PET-MAD-S 1.6 (machine-learned potential) run on FrKAgAuTe2 (P-3m1), 2 + 2 superlattice finished: isotropic shear modulus μ (Hill approximation) = 13.17 GPa, Hill-averaged Young's modulus = 33.88 GPa, elastic stiffness coefficient c11 = 64.51 GPa, elastic stiffness coefficient c12 = 32.11 GPa, elastic stiffness coefficient c13 = 11.71 GPa, elastic stiffness coefficient c33 = 28.04 GPa
PBEsol run on sphalerite zinc selenide finished: isotropic shear modulus μ (Hill approximation) = 28.82 GPa, Hill-averaged Young's modulus = 75.39 GPa, elastic stiffness coefficient c11 = 89.38 GPa, elastic stiffness coefficient c12 = 53.51 GPa, elastic stiffness coefficient c44 = 39.61 GPa, Hill-averaged Poisson ratio = 0.308 [experiment: shear modulus = 29.1 GPa, Young's modulus = 70 GPa (CVD material), C11 = 85.9 GPa (298 K), C12 = 50.6 GPa (zinc blende), C44 = 40.6 GPa (zinc blende), Poisson's ratio = 0.28 (polycrystal, CVD)]
EAM (force field) run on TaNiPt (Amm2, #38), 1/1 superlattice finished: isotropic shear modulus μ (Hill approximation) = 37.23 GPa, Hill-averaged Young's modulus = 104.2 GPa, highest phonon frequency at q = 0 for the cell used in the calculation = 221.0 cm⁻¹, Hill-averaged Poisson ratio = 0.399, speed of sound (longitudinal, polycrystalline) = 3.628 km/s, aggregate shear-wave velocity V_S = 1.485 km/s
SG4 run on tiemannite (mercury selenide) finished: isotropic shear modulus μ (Hill approximation) = 14.14 GPa, Hill-averaged Young's modulus = 38.82 GPa, elastic stiffness coefficient c11 = 60.50 GPa, elastic stiffness coefficient c12 = 45.77 GPa, elastic stiffness coefficient c44 = 21.85 GPa, Hill-averaged Poisson ratio = 0.372 [experiment: shear modulus = 14.8 GPa (isotropic average of measured elastic constants), C11 = 59.5 GPa (300 K, 10 MHz ultrasonic pulse-echo), C12 = 51.05 GPa (0 K, 10 MHz ultrasonic pulse-echo), C44 = 22 GPa (single crystal, 298 K), Poisson's ratio = 0.361 (isotropic average of measured elastic constants)]
GFN1-xTB (tight binding) run on Al2AsP (P-6m2), 1 + 1 superlattice finished: isotropic shear modulus μ (Hill approximation) = 29.02 GPa, Hill-averaged Young's modulus = 78.09 GPa, highest phonon frequency at q = 0 for the cell used in the calculation = 281.4 cm⁻¹, Hill-averaged Poisson ratio = 0.345, speed of sound (longitudinal, polycrystalline) = 5.615 km/s, aggregate shear-wave velocity V_S = 2.729 km/s
PET-OMat-S (machine-learned potential) run on CrCoCuIn (P4/nmm), 1 + 1 superlattice finished: isotropic shear modulus μ (Hill approximation) = 42.12 GPa, Hill-averaged Young's modulus = 111.9 GPa, Hill-averaged Poisson ratio = 0.328, speed of sound (longitudinal, polycrystalline) = 4.389 km/s, aggregate shear-wave velocity V_S = 2.220 km/s, elastic Debye temperature θ_D = 307.0 K
SevenNet-0 (machine-learned potential) run on SrMgNiPdSi2 (P2/m, #10), 1/1 superlattice finished: isotropic shear modulus μ (Hill approximation) = 26.88 GPa, Hill-averaged Young's modulus = 72.43 GPa, Hill-averaged Poisson ratio = 0.347, speed of sound (longitudinal, polycrystalline) = 4.823 km/s, aggregate shear-wave velocity V_S = 2.333 km/s, elastic Debye temperature θ_D = 294.2 K
PET-OMat-S (machine-learned potential) run on Au2In3 (P-3m1) finished: isotropic shear modulus μ (Hill approximation) = 7.78 GPa, Hill-averaged Young's modulus = 22.18 GPa, elastic stiffness coefficient c11 = 65.07 GPa, elastic stiffness coefficient c12 = 43.76 GPa, elastic stiffness coefficient c13 = 41.76 GPa, elastic stiffness coefficient c33 = 64.94 GPa
PBEsol run on InGaAs2 (P3m1, #156), 1/1 superlattice finished: isotropic shear modulus μ (Hill approximation) = 31.26 GPa, Hill-averaged Young's modulus = 79.94 GPa, Hill-averaged Poisson ratio = 0.279, Vickers hardness (empirical model) = 4.720 GPa, speed of sound (longitudinal, polycrystalline) = 4.321 km/s, aggregate shear-wave velocity V_S = 2.393 km/s
PET-OMat-S (machine-learned potential) run on UCuP2 (P4/nmm, #129) finished: isotropic shear modulus μ (Hill approximation) = 63.26 GPa, Hill-averaged Young's modulus = 159.9 GPa, elastic stiffness coefficient c11 = 198.2 GPa, elastic stiffness coefficient c12 = 55.26 GPa, elastic stiffness coefficient c13 = 86.54 GPa, elastic stiffness coefficient c33 = 163.6 GPa
PET-MAD-S 1.6 (machine-learned potential) run on Cu2AlGaTe4 (I-4), 1 + 1 superlattice finished: isotropic shear modulus μ (Hill approximation) = 23.27 GPa, Hill-averaged Young's modulus = 60.70 GPa, highest phonon frequency at q = 0 for the cell used in the calculation = 296.4 cm⁻¹, Hill-averaged Poisson ratio = 0.304, speed of sound (longitudinal, polycrystalline) = 3.857 km/s, aggregate shear-wave velocity V_S = 2.046 km/s
PET-OMAD-S (machine-learned potential) run on CsPbP (R3m, #160) finished: isotropic shear modulus μ (Hill approximation) = 13.17 GPa, Hill-averaged Young's modulus = 32.60 GPa, elastic stiffness coefficient c11 = 40.25 GPa, elastic stiffness coefficient c12 = 16.79 GPa, elastic stiffness coefficient c13 = 9.46 GPa, elastic stiffness coefficient c33 = 36.08 GPa
MACE-MPA-0 (machine-learned potential) run on PtRhIn4 (P4/mmm, #123), 1/1 superlattice finished: isotropic shear modulus μ (Hill approximation) = 24.08 GPa, Hill-averaged Young's modulus = 65.57 GPa, Hill-averaged Poisson ratio = 0.361, speed of sound (longitudinal, polycrystalline) = 3.434 km/s, aggregate shear-wave velocity V_S = 1.600 km/s, elastic Debye temperature θ_D = 190.6 K
MACE-MPA-0 (machine-learned potential) run on Cu3Ni3Li2 (R-3m, #166), 1/1 superlattice finished: isotropic shear modulus μ (Hill approximation) = 48.42 GPa, Hill-averaged Young's modulus = 126.8 GPa, Hill-averaged Poisson ratio = 0.310, speed of sound (longitudinal, polycrystalline) = 5.049 km/s, aggregate shear-wave velocity V_S = 2.651 km/s, elastic Debye temperature θ_D = 391.4 K
PET-MAD-S 1.6 (machine-learned potential) run on BaCaHg2Ge2 (P-3m1), 1 + 1 superlattice finished: isotropic shear modulus μ (Hill approximation) = 28.97 GPa, Hill-averaged Young's modulus = 71.83 GPa, highest phonon frequency at q = 0 for the cell used in the calculation = 176.4 cm⁻¹, Hill-averaged Poisson ratio = 0.240, speed of sound (longitudinal, polycrystalline) = 3.366 km/s, aggregate shear-wave velocity V_S = 1.969 km/s
PBEsol run on wurtzite CdTe (P63mc) finished: isotropic shear modulus μ (Hill approximation) = 13.79 GPa, Hill-averaged Young's modulus = 37.29 GPa, elastic stiffness coefficient c11 = 61.04 GPa, elastic stiffness coefficient c12 = 35.02 GPa, elastic stiffness coefficient c13 = 28.37 GPa, elastic stiffness coefficient c33 = 71.55 GPa [experiment: CdTe (F-43m): shear modulus = 13.9 GPa (polycrystal); CdTe (cubic, F-43m): Young's modulus = 36.52 GPa]
PET-OMat-S (machine-learned potential) run on VNi3 (Pmmn) finished: isotropic shear modulus μ (Hill approximation) = 89.01 GPa, Hill-averaged Young's modulus = 233.1 GPa, highest phonon frequency at q = 0 for the cell used in the calculation = 285.4 cm⁻¹, Hill-averaged Poisson ratio = 0.309, speed of sound (longitudinal, polycrystalline) = 6.180 km/s, aggregate shear-wave velocity V_S = 3.246 km/s
PET-MAD-S 1.6 (machine-learned potential) run on KNaTe (P4/nmm, #129) finished: isotropic shear modulus μ (Hill approximation) = 10.62 GPa, Hill-averaged Young's modulus = 26.68 GPa, elastic stiffness coefficient c11 = 36.79 GPa, elastic stiffness coefficient c12 = 5.15 GPa, elastic stiffness coefficient c13 = 13.11 GPa, elastic stiffness coefficient c33 = 27.72 GPa
PET-MAD-S 1.6 (machine-learned potential) run on Pd3CuAgSb (Pmma, #51), 2/2 superlattice finished: isotropic shear modulus μ (Hill approximation) = 36.49 GPa, Hill-averaged Young's modulus = 99.47 GPa, Hill-averaged Poisson ratio = 0.363, speed of sound (longitudinal, polycrystalline) = 3.985 km/s, aggregate shear-wave velocity V_S = 1.849 km/s, elastic Debye temperature θ_D = 246.7 K
MACE-MPA-0 (machine-learned potential) run on HfZrNi4Si4 (Cmmm, #65), 1/1 superlattice finished: isotropic shear modulus μ (Hill approximation) = 79.47 GPa, Hill-averaged Young's modulus = 204.5 GPa, Hill-averaged Poisson ratio = 0.287, speed of sound (longitudinal, polycrystalline) = 5.961 km/s, aggregate shear-wave velocity V_S = 3.260 km/s, elastic Debye temperature θ_D = 452.3 K
PET-MAD-S 1.6 (machine-learned potential) run on Y3GaN (Pm-3m, #221) finished: isotropic shear modulus μ (Hill approximation) = 67.87 GPa, Hill-averaged Young's modulus = 164.0 GPa, elastic stiffness coefficient c11 = 183.6 GPa, elastic stiffness coefficient c12 = 48.68 GPa, elastic stiffness coefficient c44 = 68.14 GPa, Hill-averaged Poisson ratio = 0.208
PET-OMAD-S+D3(BJ) (machine-learned potential) run on CaZnBiH (P3m1, #156) finished: isotropic shear modulus μ (Hill approximation) = 26.86 GPa, Hill-averaged Young's modulus = 68.40 GPa, elastic stiffness coefficient c11 = 102.2 GPa, elastic stiffness coefficient c12 = 41.72 GPa, elastic stiffness coefficient c13 = 30.81 GPa, elastic stiffness coefficient c33 = 60.75 GPa
MACE-MPA-0 (machine-learned potential) run on Na4SiGeO6 (Cm, #8), 1/1 superlattice finished: isotropic shear modulus μ (Hill approximation) = 30.72 GPa, Hill-averaged Young's modulus = 78.42 GPa, highest phonon frequency at q = 0 for the cell used in the calculation = 950.8 cm⁻¹, Hill-averaged Poisson ratio = 0.277, speed of sound (longitudinal, polycrystalline) = 5.886 km/s, aggregate shear-wave velocity V_S = 3.271 km/s
PBEsol run on CrHfN2 (I41/amd, #141) finished: isotropic shear modulus μ (Hill approximation) = 152.3 GPa, Hill-averaged Young's modulus = 381.6 GPa, elastic stiffness coefficient c11 = 535.7 GPa, elastic stiffness coefficient c12 = 104.1 GPa, elastic stiffness coefficient c13 = 109.0 GPa, elastic stiffness coefficient c33 = 598.8 GPa
PET-MAD-S 1.6 (machine-learned potential) run on NiAs-type AlP (P63/mmc) finished: isotropic shear modulus μ (Hill approximation) = 42.96 GPa, Hill-averaged Young's modulus = 112.8 GPa, elastic stiffness coefficient c11 = 171.1 GPa, elastic stiffness coefficient c12 = 69.85 GPa, elastic stiffness coefficient c13 = 52.58 GPa, elastic stiffness coefficient c33 = 213.2 GPa
PET-MAD-S 1.6 (machine-learned potential) run on LiLaCu2P2 (P-3m1) finished: isotropic shear modulus μ (Hill approximation) = 45.88 GPa, Hill-averaged Young's modulus = 117.1 GPa, elastic stiffness coefficient c11 = 181.1 GPa, elastic stiffness coefficient c12 = 46.11 GPa, elastic stiffness coefficient c13 = 47.33 GPa, elastic stiffness coefficient c33 = 144.5 GPa
PET-OMAD-S (machine-learned potential) run on CdHgAs2P2 (C2, #5), 1/1 superlattice finished: isotropic shear modulus μ (Hill approximation) = 19.82 GPa, Hill-averaged Young's modulus = 51.61 GPa, highest phonon frequency at q = 0 for the cell used in the calculation = 358.3 cm⁻¹, Hill-averaged Poisson ratio = 0.302, speed of sound (longitudinal, polycrystalline) = 3.351 km/s, aggregate shear-wave velocity V_S = 1.785 km/s
PET-MAD-S 1.6 (machine-learned potential) run on Pd4TeS (P-3m1, #164), 2/2 superlattice finished: isotropic shear modulus μ (Hill approximation) = 17.32 GPa, Hill-averaged Young's modulus = 49.74 GPa, Hill-averaged Poisson ratio = 0.436, speed of sound (longitudinal, polycrystalline) = 4.088 km/s, aggregate shear-wave velocity V_S = 1.381 km/s, elastic Debye temperature θ_D = 179.0 K
SevenNet-0 (machine-learned potential) run on LaYPt4Ga4 (P4/nmm, #129), 2/2 superlattice finished: isotropic shear modulus μ (Hill approximation) = 4.54 GPa, Hill-averaged Young's modulus = 13.43 GPa, elastic stiffness coefficient c11 = 109.8 GPa, elastic stiffness coefficient c12 = 99.87 GPa, elastic stiffness coefficient c13 = 109.9 GPa, elastic stiffness coefficient c33 = 133.7 GPa
MACE-MPA-0 (machine-learned potential) run on Hf3Ti3Al2 (P21/m), 2 + 2 superlattice finished: isotropic shear modulus μ (Hill approximation) = 50.64 GPa, Hill-averaged Young's modulus = 133.4 GPa, Hill-averaged Poisson ratio = 0.317, speed of sound (longitudinal, polycrystalline) = 4.806 km/s, aggregate shear-wave velocity V_S = 2.487 km/s, elastic Debye temperature θ_D = 312.9 K
PET-MAD-S 1.6+D3(BJ) (machine-learned potential) run on Sr2CuBi (Fm-3m, #225) finished: isotropic shear modulus μ (Hill approximation) = 15.19 GPa, Hill-averaged Young's modulus = 39.27 GPa, elastic stiffness coefficient c11 = 61.35 GPa, elastic stiffness coefficient c12 = 16.64 GPa, elastic stiffness coefficient c44 = 11.68 GPa, highest phonon frequency at q = 0 for the cell used in the calculation = 115.9 cm⁻¹
PET-MAD-S 1.6 (machine-learned potential) run on Y2Ag2SiGe (P-6m2, #187), 1/1 superlattice finished: isotropic shear modulus μ (Hill approximation) = 46.17 GPa, Hill-averaged Young's modulus = 117.0 GPa, highest phonon frequency at q = 0 for the cell used in the calculation = 288.0 cm⁻¹, Hill-averaged Poisson ratio = 0.267, speed of sound (longitudinal, polycrystalline) = 4.718 km/s, aggregate shear-wave velocity V_S = 2.662 km/s